Compound  Space group  System  Functional  Remark  Mean atomic volume [A^3/atom]  expt.
ZnCd3S2Se2  P3m1, #156  -  MACE-MPA-0 (machine-learned potential)  -  27  -
TaNiSr2O6  Fm-3m, #225  ISPIN = 1  r2SCAN  -  12  -
CBr3F  Pnma  at 4.5 GPa  r2SCAN+D3(BJ)  -  21  -
Zr3S3Se2Te  P3m1, #156  -  r2SCAN+D3(BJ)  -  25  -
ScMgNaI6  P312, #149  -  PBEsol  -  36  -
TiC (titanium carbide)  P-6m2, #187  -  PET-MAD-S 1.6 (machine-learned potential)  -  11  TiC (Fm-3m): volume = 10.13 Å³/atom (diffraction)
ZnHg2PbSe4  R3m, #160  -  HSE06  -  30  -
Sc2TiCu  P4/mmm  -0.5% uniaxial strain along [001]  vdW-DF3-opt2  -  18  -
GaPd6Ba2As  R-3m, #166  -  PBEsol  -  21  -
In7NSb6  R3m  -  PBEsol  -  32  -
Y8AsPS4  Amm2  -  r2SCAN  -  23  -
CoCuMo  P21/m, #11  -  MACE-MPA-0 (machine-learned potential)  -  13  -
Sc4AsP3S8Se8  C2, #5  -  PET-OMat-S (machine-learned potential)  -  26  -
Mg2GeO4  C2/m  -  MACE-MPA-0+D3(BJ) (machine-learned potential)  -  10  Mg2GeO4 (Fd-3m): volume = 10.01 Å³/atom (diffraction)
cubic Laves phase Al2Pu  -  -  r2SCAN  not the ground state  20  -
MnIrPt6  I4/mmm  -  SevenNet-l3i5 (machine-learned potential)  -  15  -